Computed values

According to PBEsol, Ti2CrN3 (C2/m) has a lowest zone-center optical phonon frequency (negative if imaginary) of 123.8 cm⁻¹.
At the SevenNet-l3i5 (machine-learned potential) level, tetragonal CaAgCoAs2 (I-4m2) (-0.5% biaxial strain parallel to (001)) shows an average volume per atom of 19 Å^3/atom.
At the PBE level, monoclinic Sn2Hg4Se3Te3 (Cm) shows an average volume per atom of 28 Å^3/atom.
At the PBEsol level, Y3GaN4 (Cmmm) (on the lattice of Y3InN4) shows a Debye characteristic temperature from elastic data of 453.2 K.
According to PBEsol, rhombohedral BiAlO3 (-1.5% biaxial strain parallel to (0001)) has a me* of 0.38 m0.
At the PBE level, trigonal Hf4Nb (P-3m1) (remark: doubtful: it includes the strain energy of another functional's geometry) shows an E_f of 0.1 eV/atom.
According to MACE-MPA-0 (machine-learned potential), rhombohedral HfVCN (R3m) (remark: without LO-TO splitting) has a top zone-centre optical mode of 559 cm⁻¹.
According to PET-OMat-S+D3(BJ) (machine-learned potential), hexagonal AlBNP (P-6m2) has an average volume per atom of 14 Å^3/atom.
At the r²SCAN level, cubic ordered Si0.5Sn0.5 (Fm-3m) (remark: doubtful: it includes the strain energy of another functional's geometry) shows a total energy with respect to the R-3m structure of 183.9 meV per atom.
When PbSe (Fm-3m) is measured, the volume is 28.45 Å³/atom (120 K, diffraction). According to rev-vdW-DF2, hexagonal PbSe (P63/mmc) has an average volume per atom of 30 Å^3/atom.
When RbBr (Fm-3m) is measured, the highest zone-centre phonon is 88 cm⁻¹ (film, far-infrared transmission). According to PBEsol, NaCl-type RbBr (remark: without LO-TO splitting) has a top zone-centre optical mode of 86 cm⁻¹.
According to BLYP, CdHg3Zn2O6 (P3m1) (at 12 GPa) has a calculated Eg of 0.0 eV.
At the LDA level, tetragonal YInSnMoS8 (I-4m2) (fixed YInGeMoS8 cell) shows a calculated Eg of 0.0 eV.
At the PBEsol level, trigonal CdAs2O6 (P-31m) (+3% (0001) biaxial strain, out-of-plane dimension fixed) shows a strain energy per atom of 26.43 meV per atom and a mean biaxial stress (tension positive) of 12.23 GPa.
At the PBE+D3(BJ) level, monoclinic HfPtS2Se2 (P2/m) shows an E_f of -0.9 eV/atom.
At the PBE0@PBE level, monoclinic ZnSiS3 (Cc) (uniaxial strain ε = +3% along [001]) shows a calculated smallest valence-to-conduction band gap at the same k-point of 4.525 eV.